Calculated properties

PdZnF6 (R-3) was studied in PET-OMAD-S (machine-learned potential) (remark: without LO-TO splitting), where its maximum zone-center phonon frequency (no LO-TO splitting) equals 570 1/cm. In<sub>2</sub>NP (P3m1) was studied in GGA-PBEsol (remark: without LO-TO splitting), where its maximum zone-center phonon frequency (no LO-TO splitting) equals 486 1/cm. InScN<sub>2</sub> (P4/nmm) was studied in GGA-PBEsol (remark: without LO-TO splitting), where its maximum zone-center phonon frequency (no LO-TO splitting) equals 586 1/cm. CuAgSb<sub>2</sub> (P-3m1) was studied in GGA-PBEsol (remark: without LO-TO splitting), where its maximum zone-center phonon frequency (no LO-TO splitting) equals 192 1/cm. Sc<sub>2</sub>C (discandium carbide) (P-3m1) (keeping the Ta<sub>2</sub>C lattice) was studied in GGA-PBEsol (remark: without LO-TO splitting), where its maximum zone-center phonon frequency (no LO-TO splitting) equals 555 1/cm. C16 CuAl<sub>2</sub> (at 3 GPa) was studied in GGA-PBEsol (remark: without LO-TO splitting), where its maximum zone-center phonon frequency (no LO-TO splitting) equals 341 1/cm. Within GGA-PBE, fluorite-type PtGa2 (Fm-3m) (+2.25% shear strain between [110] and [001]) (remark: without LO-TO splitting) is found to have a maximum zone-center phonon frequency (no LO-TO splitting) of 166 1/cm. AuAgZn2 (Fm-3m) was studied in GGA-PBEsol (remark: without LO-TO splitting), where its maximum zone-center phonon frequency (no LO-TO splitting) equals 156 1/cm. wurtzite zinc telluride was studied in GGA-PBEsol (remark: without LO-TO splitting), where its maximum zone-center phonon frequency (no LO-TO splitting) equals 184 1/cm. In the lab, ZnTe (zinc blende, F-43m) shows a highest zone-centre phonon of 177 cm⁻¹ (single crystal, 300 K, off-resonance Raman). Within PET-OMAD-S (machine-learned potential), OsO2 (P42/mnm) (+3% biaxial strain in the (001) plane) (remark: without LO-TO splitting) is found to have a maximum zone-center phonon frequency (no LO-TO splitting) of 612 1/cm. Measurements on unstrained OsO2 (P42/mnm) find a highest zone-centre phonon of 726 cm⁻¹ (single crystal, polarized Raman). Within PET-MAD-S 1.6 (machine-learned potential), spinel Al<sub>2</sub>MgSe<sub>4</sub> (remark: without LO-TO splitting) is found to have a maximum zone-center phonon frequency (no LO-TO splitting) of 384 1/cm. Within GGA-PBEsol, Zn<sub>2</sub>MgO<sub>3</sub> (I-4m2) ((100) in-plane biaxial strain of -1%) (remark: without LO-TO splitting) is found to have a maximum zone-center phonon frequency (no LO-TO splitting) of 583 1/cm.